ZnSrBaTeO6 (Cm, #8)
functional: SG4
remark: doubtful
average high-frequency dielectric constant: 4.588
orientationally averaged refractive index in the long-wavelength limit: 2.142

Zn2SiO4 (I-42d, #122)
functional: PBEsol+D3(BJ)
average high-frequency dielectric constant: 3.451
orientationally averaged refractive index in the long-wavelength limit: 1.858
refractive index difference n_e − n_o: -0.021
expt.: Zn2SiO4 (willemite, R-3): refractive index = 1.7 (single crystal, at 589 nm, single value for birefringent crystal), size of the birefringence = 0.03 (at 589 nm)

La4Se3SCl4 (Pm, #6), biaxial ε_∥ = -1.2%, (001) plane
functional: r2SCAN+D3(BJ)
average high-frequency dielectric constant: 6.193
orientationally averaged refractive index in the long-wavelength limit: 2.489

NaICl2 (C2/c)
functional: r2SCAN
average high-frequency dielectric constant: 3.318
orientationally averaged refractive index in the long-wavelength limit: 1.821

K2LiScI3Br3 (Cm)
functional: r2SCAN
average high-frequency dielectric constant: 3.576
orientationally averaged refractive index in the long-wavelength limit: 1.891

Cu2GaBTe4 (I-4), +1% uniaxial strain along [100]
functional: r2SCAN
remark: doubtful
average high-frequency dielectric constant: 11.32
orientationally averaged refractive index in the long-wavelength limit: 3.365

PtPdNa2P2S8 (Fmmm, #69)
functional: r2SCAN
average high-frequency dielectric constant: 5.097
orientationally averaged refractive index in the long-wavelength limit: 2.258

double perovskite TaLaCa2O6
functional: r2SCAN+D3(BJ)-ATM
average high-frequency dielectric constant: 4.150
orientationally averaged refractive index in the long-wavelength limit: 2.037

RbAlS2 (Ama2)
functional: PBEsol
average high-frequency dielectric constant: 3.235
orientationally averaged refractive index in the long-wavelength limit: 1.799

SnMgPbSe3 (Imm2, #44)
functional: PBEsol
remark: doubtful
average high-frequency dielectric constant: 17.67
orientationally averaged refractive index in the long-wavelength limit: 4.204

NaP3 (I4/mcm)
functional: r2SCAN+D3(BJ)-ATM
remark: doubtful
average high-frequency dielectric constant: 8.887
orientationally averaged refractive index in the long-wavelength limit: 2.981

Pt4I5Br3 (P1)
functional: r2SCAN
average high-frequency dielectric constant: 6.937
orientationally averaged refractive index in the long-wavelength limit: 2.634

IrLiSe2 (R-3m, #166)
functional: PBEsol
remark: doubtful
average high-frequency dielectric constant: 14.17
orientationally averaged refractive index in the long-wavelength limit: 3.764

Al2CaTe4 (P4/nbm, #125)
functional: r2SCAN+D4
average high-frequency dielectric constant: 6.960
orientationally averaged refractive index in the long-wavelength limit: 2.638

ordered In0.8Al0.2As (I-4m2, #119), in the In4AlP5 lattice
functional: PBEsol
remark: doubtful
average high-frequency dielectric constant: 12.26
orientationally averaged refractive index in the long-wavelength limit: 3.501

BaMg2AsBi (P3m1)
functional: PBEsol
remark: doubtful
average high-frequency dielectric constant: 11.83
direction-averaged lattice contribution to the thermal conductivity at room temperature: 3.177 W/(m K)
κ_L (⊥ c, 300 K): 3.280 W/(m K)
c-axis phonon thermal conductivity κ_ph at room temperature: 2.971 W/(m K)
average lattice thermal conductivity of the isotopically pure crystal at room temperature: 3.195 W/(m K)
orientationally averaged refractive index in the long-wavelength limit: 3.440

ordered Cd0.5Zn0.5S0.75Se0.25 (Cmm2, #35), +3.6% [010] uniaxial strain, lateral dimensions fixed
functional: PBEsol
remark: doubtful
average high-frequency dielectric constant: 6.733
orientationally averaged refractive index in the long-wavelength limit: 2.595

SnCdMgS3 (P3m1, #156)
functional: PBEsol
remark: doubtful
average high-frequency dielectric constant: 11.18
orientationally averaged refractive index in the long-wavelength limit: 3.343

M'-type TaLuO4
functional: EV93
average high-frequency dielectric constant: 4.511
orientationally averaged refractive index in the long-wavelength limit: 2.124
expt.: electronic permittivity = 4.18 (M'-type fergusonite, P2/a, ceramic, 300 K, infrared reflectivity fit)

Zn2ScSbS6 (R3, #146)
functional: PBEsol
remark: doubtful
average high-frequency dielectric constant: 14.23
orientationally averaged refractive index in the long-wavelength limit: 3.773

TiSi2C3 (P3m1)
functional: PBEsol
remark: doubtful
average high-frequency dielectric constant: 11.50
direction-averaged lattice contribution to the thermal conductivity at room temperature: 124.2 W/(m K)
κ_L (⊥ c, 300 K): 157.1 W/(m K)
c-axis phonon thermal conductivity κ_ph at room temperature: 58.20 W/(m K)
average lattice thermal conductivity of the isotopically pure crystal at room temperature: 140.8 W/(m K)
orientationally averaged refractive index in the long-wavelength limit: 3.391

ordered Mg0.4Cd0.6S0.2Se0.8 (R3m, #160), biaxial ε_∥ = -0.75%, (0001) plane
functional: PBEsol
remark: doubtful
average high-frequency dielectric constant: 6.214
orientationally averaged refractive index in the long-wavelength limit: 2.493

ordered CuAlS1.5Te0.5 (C2, #5), biaxial ε_∥ = +2.25%, (100) plane
functional: PBEsol
remark: doubtful
average high-frequency dielectric constant: 7.939
orientationally averaged refractive index in the long-wavelength limit: 2.818

LiNaRbH3 (Imm2, #44)
functional: r2SCAN
average high-frequency dielectric constant: 2.913
orientationally averaged refractive index in the long-wavelength limit: 1.707

Nb3ZrO6 (R-3, #148)
functional: r2SCAN
average high-frequency dielectric constant: 6.374
orientationally averaged refractive index in the long-wavelength limit: 2.525

AlGaB3N5 (R3m, #160)
functional: LDA
average high-frequency dielectric constant: 4.992
orientationally averaged refractive index in the long-wavelength limit: 2.234
refractive index difference n_e − n_o: 0.011

Mg3Te2Se (Immm, #71)
functional: r2SCAN
remark: doubtful
average high-frequency dielectric constant: 6.958
orientationally averaged refractive index in the long-wavelength limit: 2.638

TaK3Te4 (I-43m, #217)
functional: PBEsol
remark: doubtful
average high-frequency dielectric constant: 5.884
orientationally averaged refractive index in the long-wavelength limit: 2.426

NbAlCaSrO6 (F-43m, #216)
functional: PBEsol
average high-frequency dielectric constant: 4.660
orientationally averaged refractive index in the long-wavelength limit: 2.159
refractive index difference n_e − n_o: 0.000

TlCs4I3Cl2 (P1, #1)
functional: PBEsol
average high-frequency dielectric constant: 3.057
orientationally averaged refractive index in the long-wavelength limit: 1.748

ordered In0.6Al0.4P (I-4m2, #119), biaxial ε_∥ = -1%, (001) plane
functional: PBEsol
remark: doubtful
average high-frequency dielectric constant: 9.807
orientationally averaged refractive index in the long-wavelength limit: 3.132

ScLiK2I5Br (Cm, #8)
functional: r2SCAN
average high-frequency dielectric constant: 3.776
orientationally averaged refractive index in the long-wavelength limit: 1.943